{"formula": "hafnium zirconium titanium nitride Hf2ZrTiN4", "sg": "No. 10", "xc": "GGA-PBE", "average DOS within approximately ±0.4 eV of the Fermi level [states/eV per atom]": 0.394}
{"formula": "MoAl5 intermetallic", "sg": "No. 167", "case": "neutral aluminum vacancy (next to 10 Al and 2 Mo), 48 atoms per supercell", "xc": "GGA-PBE", "average outward breathing displacement of the defect's nearest neighbours [Å]": -0.076, "maximum host-atom displacement [Å]": 0.231}
{"formula": "niobium telluride NbTe4", "sg": "No. 124", "experimental value": "volume 28.88 Å³/atom (diffraction)", "xc": "GGA-PBEsol", "cell volume per atom [A^3/atom]": 28.6}
{"formula": "Si", "experimental value": "volume 20.02 Å³/atom (298 K, diffraction)", "xc": "PW91", "cell volume per atom [A^3/atom]": 20.5}
{"formula": "1T-TaS2", "case": "phosphorus replacing sulfur, on 1 of 18 sublattice sites", "xc": "r2SCAN+D3(BJ)", "average DOS within approximately ±0.4 eV of the Fermi level [states/eV per atom]": 0.425}
{"formula": "half-Heusler TiPtSn", "case": "neutral titanium vacancy, 24-atom cell, μi = μi(pure element)", "xc": "MACE-MPA-0+D3(BJ) (machine-learned potential)", "ΔEf [eV]": 3.05}
{"formula": "HfNbC2", "case": "(11-20) film, about 8 Å thick ({110} on the underlying cubic axes), with V for the outermost Nb", "xc": "GGA-PBE", "WF [eV]": 3.81}
{"formula": "hafnium molybdenum arsenide HfMoAs4", "sg": "No. 8", "xc": "PET-MAD-S 1.6 (machine-learned potential)", "bulk modulus B0 [GPa]": 106}